- gray As (R-3m): SCAN volume per atom 21.7 A^3/atom [experiment: volume = 21.52 Å³/atom (299 K, diffraction)]
- InGaAlAs3 (Imm2), neutral As vacancy (next to 2 Al and 2 Ga), 30-atom cell, from the pure elements: PBEsol formation energy E_f 3.60 eV
- MnVC2 (P-6m2): optB88-vdW density of states within about 0.4 eV of the Fermi energy 0.457 states/eV per atom
- InSe (R3m), two-dimensional (2D) nanosheet, 2-layer: PBE+D3 ionisation energy 5.63 eV
- LiHg3 (P63/mmc), (0001) slab, 4.8 Å slab: MACE-MPA-0 (machine-learned potential) specific surface energy 0.31 J/m2
- Cd8Zn4SeS7Te4 (P1): PBEsol heat of formation -0.55 eV atom⁻¹
- Au5Ag (C2/m), (110) surface, 8.2 Å film: r²SCAN density of states within about 0.2 eV of the Fermi energy 0.287 states/eV per atom
- MnBi2Se4 (P-1), point defect Va_{Se}× (site 3 of 4), calculated in a cell of 28 atoms: HSE06 (remark: not the ground state) calculated largest spacing between adjacent energy levels near the Fermi level 0.875 eV, calculated E_LUMO − E_HOMO 0.875 eV, M_tot per cell 20 μ_B, largest single-site spin moment (m_max) 4.444 μ_B